With hybrid DFT (HSE06), we obtain for Hg3Be5S7Se (#156) (+0.8% biaxial strain in the (10-10) plane) a unit-cell edge length c of 25.42 Å, a D_calc of 5.271 g/cm^3, a mean NN distance of 2.209 Å, a minimum first-shell distance around Hg of 2.463 Å, a distance from mercury to the furthest atom in its first coordination sphere of 2.527 Å and a strain perpendicular to the (10-10) plane of -0.656 %.

Calculations on Rh (+2% uniaxial strain along [110]) with MEAM (force field) yield a volume per atom of 14 A^3/atom. In the lab, unstrained Rh (Fm-3m) shows a volume of 13.75 Å³/atom (diffraction).